Computed values

| Crystal | Symmetry | Case | Functional | Result | expt. |
|---|---|---|---|---|---|
| VCoB2 | I-4m2 | - | SevenNet-l3i5 (machine-learned potential) | V/N 8.5 Å^3/atom | - |
| NbTiGeSi3 | C2 | - | PET-MAD-S 1.6 (machine-learned potential) | Hill shear modulus 116.2 GPa; modulus of elasticity (Hill average) 273.9 GPa | - |
| Co2Pd | P-3m1 | +0.75% biaxial strain in the (0001) plane | LDA | density of states within about 0.2 eV of the Fermi energy 0.900 states/eV per atom; mean Fermi speed 3.643 10⁵ m/s; spin polarisation of the electronic states near the Fermi level -57.08 %; highest spin moment of any atom 1.685 Bohr magnetons; elastic strain energy 2.006 meV atom⁻¹; average in-plane normal stress (+ tensile, − compressive) 3.570 GPa | - |
| NiAs2O6 | P-31m | - | WC | highest spin moment of any atom 1.609 Bohr magnetons | ordered moment = 2.11 μB (for Ni, neutron powder diffraction) |